Simulation summary

Within r2SCAN, Zr5TaZn4 (P4/mmm, #123) is found to have a ΔEf of -0.2 eV/atom.
Within HSE06, Ni2GaGe2 (Pmmn, #59) (remark: doubtful: it includes the strain energy of another functional's geometry) is found to have a ΔEf of -0.3 eV/atom.
Pd4Pt4In (I4/mmm, #139) was studied in LAK (remark: doubtful: it includes the strain energy of another functional's geometry), where its ΔEf equals -0.2 eV/atom.
Ti4InC2P (P-6m2, #187) was studied in r2SCAN+SOC (remark: doubtful: it includes the strain energy of another functional's geometry), where its ΔEf equals -1.0 eV/atom.
Within HSE06, CuPd5AuSn (Amm2, #38) is found to have a ΔEf of -0.4 eV/atom.
La2YLuO6 (R3) was studied in PBEsol, where its ΔEf equals -3.5 eV/atom.
Within MS-PBEl, Mg2IrAl3 (P63/mmc) (remark: doubtful: it includes the strain energy of another functional's geometry) is found to have a ΔEf of -0.4 eV/atom.
Within r2SCAN, Sr2AlGeP (P21/m, #11) is found to have a ΔEf of -0.9 eV/atom.
Within r2SCAN+rVV10, Ca3N2 (P-3m1) is found to have a ΔEf of -0.9 eV/atom. In the lab, Ca3N2 (Ia-3) shows a formation enthalpy of -439.3 kJ/mol (single crystal, 298 K).
RbIrPoO6 (P312, #149) was studied in mBEEF (remark: doubtful: it includes the strain energy of another functional's geometry), where its ΔEf equals -1.1 eV/atom.
rhombohedral perovskite lanthanum cobaltate was studied in r2SCAN, where its ΔEf equals -2.6 eV/atom. Experimentally, LaCoO3 (R-3c) has a formation enthalpy of -1232 kJ/mol (powder, 298.15 K, acid solution calorimetry).
Mg3PdAu (Cmcm, #63) was studied in PBEsol, where its ΔEf equals -0.5 eV/atom.